Benchmark for C14H10MnN6Ni (C2/m)

### Volume
| source | value | notes |
|---|---|---|
| r2SCAN+rVV10 | 11.58 Å³/atom | calculated |
| expt. | 12.48 Å³/atom | 153 K, diffraction |